Calculated properties

* B4C (Cm): AM05 length of lattice vector a 8.741 angstrom, length of lattice vector b 5.577 angstrom, unit cell dimension c 5.027 angstrom, angle between the a and c axes 118.73 degrees
* orpiment (As2S3): DFT-HSE06 (remark: it relaxed far from the starting structure) length of lattice vector a 4.687 angstrom, length of lattice vector b 11.069 angstrom, unit cell dimension c 12.070 angstrom, angle between the a and c axes 112.59 degrees; vs experimental value: a = 4.22, b = 9.57, c = 11.46 Å (monoclinic layered orpiment, powder XRD, on the paper's own axes)
* trigonal Cs2HfF6 (P-3m1): DFT-PBE length of lattice vector a 6.501 angstrom, unit cell dimension c 5.178 angstrom; vs experimental value: a = 6.39, c = 5 Å (diffraction)
* triclinic K2Mo2O7 (P-1): DFT-HSE06 length of lattice vector a 7.026 angstrom, length of lattice vector b 7.307 angstrom, unit cell dimension c 7.654 angstrom, angle between the b and c axes 81.43 degrees, angle between the a and c axes 69.43 degrees, unit cell angle ∠(a, b) 86.23 degrees
* half-Heusler TiPtSn: DFT-r2SCAN length of lattice vector a 6.194 angstrom; vs experimental value: a = 6.16 Å (diffraction)
* NiCO3 (R-3c): HSE06+D3 (remark: D3 may have made this false) length of lattice vector a 4.581 angstrom, unit cell dimension c 14.643 angstrom; vs experimental value: a = 4.598, c = 14.723 Å (calcite type, 299 K, X-ray diffraction)
* monoclinic K2SiO3 (P21/c): r2SCAN0 length of lattice vector a 6.240 angstrom, length of lattice vector b 12.725 angstrom, unit cell dimension c 15.660 angstrom, angle between the a and c axes 107.28 degrees
* orthorhombic CaZn2 (Imma): DFT (LDA) length of lattice vector a 4.440 angstrom, length of lattice vector b 7.133 angstrom, unit cell dimension c 7.217 angstrom; vs experimental value: a = 4.591, b = 7.337, c = 7.667 Å (on the paper's own axes)
* rhombohedral LiCa3OsO6 (R-3c): DFT-HSE06 length of lattice vector a 9.264 angstrom, unit cell dimension c 10.736 angstrom; vs experimental value: a = 9.274, c = 10.78 Å (290 K, diffraction)
* Ba8Sn4S15 (Pca21): revPBE length of lattice vector a 29.393 angstrom, length of lattice vector b 8.871 angstrom, unit cell dimension c 25.902 angstrom
* tetragonal La2O2Te (I4/mmm): r2SCAN0 length of lattice vector a 4.120 angstrom, unit cell dimension c 13.133 angstrom; vs experimental value: a = 4.113, c = 13.08 Å (diffraction)
* cubic LiH (Fm-3m): DFT-HSE06 length of lattice vector a 3.994 angstrom; vs experimental value: a = 4.085 Å (rock salt, X-ray diffraction)
* cubic Li2Pt3B (P4332): optB88-vdW length of lattice vector a 6.841 angstrom; vs experimental value: a = 6.755 Å
* tetragonal Nb5Ge3 (I4/mcm): vdW-DF-cx length of lattice vector a 10.133 angstrom, unit cell dimension c 5.106 angstrom; vs experimental value: a = 10.146, c = 5.136 Å (W5Si3 type)
* rhombohedral BiI3 (R-3): vdW-DF3-opt2 length of lattice vector a 7.530 angstrom, unit cell dimension c 20.615 angstrom; vs experimental value: a = 7.525, c = 20.703 Å (trigonal layered)
* C15 HfZn2: DFT-PBEsol length of lattice vector a 7.233 angstrom; vs experimental value: a = 7.32 Å (experimental value quoted from Drašner and Blažina)
* KV4O10 (Cmcm): RPBE (remark: it relaxed far from the starting structure) length of lattice vector a 3.669 angstrom, length of lattice vector b 11.479 angstrom, unit cell dimension c 23.814 angstrom; vs experimental value: a = 3.678, b = 11.612, c = 18.633 Å (diffraction, on the paper's own axes)
* tetragonal Ta5Ge3 (I4/mcm): r2SCAN+D3 length of lattice vector a 6.601 angstrom, unit cell dimension c 11.967 angstrom; vs experimental value: a = 6.6, c = 12.01 Å (α, tetragonal)
* Li3N (P6/mmm): RPBE length of lattice vector a 3.685 angstrom, unit cell dimension c 3.909 angstrom; vs experimental value: a = 3.665, c = 3.89 Å (Li3N type, hP4)
* orthorhombic Bi2I4O13 (P212121): r2SCAN+D3 length of lattice vector a 5.688 angstrom, length of lattice vector b 12.338 angstrom, unit cell dimension c 16.847 angstrom; vs experimental value: a = 5.683, b = 12.394, c = 16.849 Å (163 K, diffraction, on the paper's own axes)
* B2 ScPd: revPBE+D3 length of lattice vector a 3.246 angstrom; vs experimental value: a = 3.283 Å (diffraction)
* tetragonal Zn3P2S8 (P-4n2): DFT-r2SCAN length of lattice vector a 7.830 angstrom, unit cell dimension c 9.115 angstrom; vs experimental value: a = 7.823, c = 9.053 Å (diffraction)
* LiSrBO3 (P21/c): vdW-DF2 length of lattice vector a 6.697 angstrom, length of lattice vector b 6.741 angstrom, unit cell dimension c 7.927 angstrom, angle between the a and c axes 123.45 degrees; vs experimental value: a = 6.476, b = 6.684 Å (diffraction, on the paper's own axes)
* Pd2In3 (P-3m1): revTPSS length of lattice vector a 4.513 angstrom, unit cell dimension c 5.530 angstrom; vs experimental value: a = 4.537, c = 5.508 Å
* orthorhombic Be4Si2O7(OH)2 (Cmc21): SCAN length of lattice vector a 8.667 angstrom, length of lattice vector b 15.152 angstrom, unit cell dimension c 4.552 angstrom; vs experimental value: a = 8.713, b = 15.268, c = 4.568 Å (diffraction, on the paper's own axes)
* hexagonal ErSi2: vdW-DF-cx length of lattice vector a 4.076 angstrom, unit cell dimension c 3.810 angstrom; vs experimental value: a = 3.79, c = 4.085 Å (AlB2 type)
* H-phase Ti2CS: PBE+D3 length of lattice vector a 3.163 angstrom, unit cell dimension c 11.133 angstrom; vs experimental value: a = 3.21, c = 11.2 Å (hexagonal)
* farringtonite Mg3(PO4)2 (P21/c): MS2 length of lattice vector a 5.073 angstrom, length of lattice vector b 8.214 angstrom, unit cell dimension c 8.837 angstrom, angle between the a and c axes 120.85 degrees; vs experimental value: a = 5.077, b = 8.231, c = 8.833 Å (monoclinic alpha phase, powder XRD, on the paper's own axes)
* BiO(IO3) (Pca21): rVV10 length of lattice vector a 5.712 angstrom, length of lattice vector b 11.162 angstrom, unit cell dimension c 5.792 angstrom; vs experimental value: a = 5.658, b = 11.039, c = 5.748 Å (296 K, diffraction, on the paper's own axes)
* orthorhombic CsGeB3O7 (Pna21): r2SCAN+D3 length of lattice vector a 9.538 angstrom, length of lattice vector b 9.729 angstrom, unit cell dimension c 6.998 angstrom; vs experimental value: a = 9.542, b = 9.823, c = 7.009 Å (293 K, diffraction, on the paper's own axes)
* TiBr4 (Pa-3): B3LYP (remark: it relaxed far from the starting structure) length of lattice vector a 19.178 angstrom; vs experimental value: a = 11.3 Å (cubic, X-ray diffraction)
* GdAg2 (I4/mmm): B3LYP length of lattice vector a 3.864 angstrom, unit cell dimension c 9.357 angstrom; vs experimental value: a = 3.743, c = 9.352 Å (diffraction)